Compound & Space group & lab value & Method & Result \\
\hline
NbMoO$_4$ & No. 65 & - & r2SCAN+U+rVV10 & calculated smallest valence-to-conduction band separation at the same k-point 0.96 eV \\
SnVO4 & Cmmm & - & r2SCAN+U+rVV10 & calculated smallest valence-to-conduction band separation at the same k-point 1.27 eV \\
AlN & - & band gap 6.2 eV (2H, direct), density 3.25 g/cm³ (wurtzite, 300 K) & HSE06+D3 & calculated smallest valence-to-conduction band separation at the same k-point 5.83 eV; D$_{calc}$ 3.36 g/cm3 \\
IrSb6O12 & R-3 & - & HSE06 & calculated smallest valence-to-conduction band separation at the same k-point 1.41 eV \\
Ag$_2$MgGeTe$_4$ & No. 82 & - & HSE06 & calculated smallest valence-to-conduction band separation at the same k-point 1.12 eV \\
Re$_4$As$_6$Se$_3$ & No. 160 & - & HSE06 & calculated smallest valence-to-conduction band separation at the same k-point 0.29 eV \\
AgMg$_2$AlSe$_4$ & No. 121 & - & HSE06 & calculated smallest valence-to-conduction band separation at the same k-point 2.90 eV; D$_{calc}$ 4.05 g/cm3; energy relative to competing phases -2 meV per atom \\
Ruddlesden–Popper Sr3Ti2O7 & I4/mmm & - & r2SCAN+rVV10 & calculated smallest valence-to-conduction band separation at the same k-point 2.63 eV \\
double perovskite Ca$_3$WO$_6$ & - & - & HSE06 & calculated smallest valence-to-conduction band separation at the same k-point 4.98 eV; D$_{calc}$ 5.17 g/cm3; energy relative to competing phases 21 meV per atom \\
zinc-blende BeTe & - & smallest direct gap 4.1 eV (298 K) & r2SCAN+rVV10 & calculated smallest valence-to-conduction band separation at the same k-point 4.02 eV \\
LiVMoO$_6$ & No. 8 & - & HSE06 & calculated smallest valence-to-conduction band separation at the same k-point 4.18 eV \\
In$_4$As$_3$P & No. 121 & - & HSE06 & calculated smallest valence-to-conduction band separation at the same k-point 0.67 eV; bandgap calculated with spin–orbit coupling (SOC) 0.57 eV \\
SnO & No. 64 & SnO (P4/nmm): smallest direct gap 2.5 eV & HSE06 & calculated smallest valence-to-conduction band separation at the same k-point 2.44 eV \\
(SF3)(BF4) & Pnma & - & HSE06 & calculated smallest valence-to-conduction band separation at the same k-point 7.60 eV \\
Sr$_2$GeSe$_4$ & No. 11 & Sr2GeSe4 (Ama2): band gap 2.0 eV (optical) & HSE06 & calculated smallest valence-to-conduction band separation at the same k-point 2.30 eV \\
α-MgAgSb & - & band gap 0.16 eV (estimate from experiment) & HSE06 & calculated smallest valence-to-conduction band separation at the same k-point 0.78 eV; bandgap calculated with spin–orbit coupling (SOC) 0.31 eV \\
Ca$_4$Sb$_2$Te & No. 122 & - & HSE06 & calculated smallest valence-to-conduction band separation at the same k-point 2.08 eV; bandgap calculated with spin–orbit coupling (SOC) 1.66 eV \\
Ag$_2$CdSiTe$_2$Se$_2$ & No. 5 & - & r2SCAN+rVV10 & calculated smallest valence-to-conduction band separation at the same k-point 0.83 eV \\
BaV2O6 & Pnma & - & HSE06 & calculated smallest valence-to-conduction band separation at the same k-point 4.41 eV \\
CuGaOS & No. 129 & - & HSE06 & calculated smallest valence-to-conduction band separation at the same k-point 0.48 eV; bandgap calculated with spin–orbit coupling (SOC) 0.40 eV \\
delafossite LuAgO$_2$ & No. 166 & - & HSE06 & calculated smallest valence-to-conduction band separation at the same k-point 4.37 eV; bandgap calculated with spin–orbit coupling (SOC) 3.48 eV; D$_{calc}$ 8.26 g/cm3; energy relative to competing phases -14 meV per atom \\
BiSc$_3$S$_6$ & No. 62 & - & HSE06 & calculated smallest valence-to-conduction band separation at the same k-point 2.29 eV; bandgap calculated with spin–orbit coupling (SOC) 1.78 eV \\
La$_2$NbO$_5$ & No. 12 & - & HSE06 & calculated smallest valence-to-conduction band separation at the same k-point 1.68 eV; bandgap calculated with spin–orbit coupling (SOC) 1.67 eV; D$_{calc}$ 6.14 g/cm3; energy relative to competing phases 42 meV per atom \\
HfNF & No. 14 & - & HSE06 & calculated smallest valence-to-conduction band separation at the same k-point 4.16 eV; bandgap calculated with spin–orbit coupling (SOC) 3.68 eV; D$_{calc}$ 9.36 g/cm3; energy relative to competing phases -50 meV per atom \\
WO(SO$_4$)$_2$ & No. 14 & - & HSE06 & calculated smallest valence-to-conduction band separation at the same k-point 5.49 eV \\
pyrite-type PtSb$_2$ & No. 205 & smallest direct gap 0.4 eV & HSE06 & calculated smallest valence-to-conduction band separation at the same k-point 0.32 eV \\
Mg3O2(OH)2 & P-3m1 & - & HSE06 & calculated smallest valence-to-conduction band separation at the same k-point 5.99 eV \\
BaZn$_3$ScGaO$_7$ & No. 186 & - & HSE06 & calculated smallest valence-to-conduction band separation at the same k-point 4.15 eV \\
perovskite YRuO$_3$ & - & band gap 0.07 eV (temperature dependence of resistivity) & r2SCANh & calculated smallest valence-to-conduction band separation at the same k-point 1.41 eV; D$_{calc}$ 6.94 g/cm3; energy relative to competing phases 56 meV per atom \\
Ag$_2$ZnSiSe$_4$ & No. 82 & - & HSE06 & calculated smallest valence-to-conduction band separation at the same k-point 1.98 eV \\
Ba2MgGe2O7 & P-421m & - & HSE06 & calculated smallest valence-to-conduction band separation at the same k-point 5.61 eV; bandgap calculated with spin–orbit coupling (SOC) 5.47 eV \\
Ca$_3$Zr$_2$O$_7$ & No. 63 & - & r²SCAN & calculated smallest valence-to-conduction band separation at the same k-point 4.06 eV \\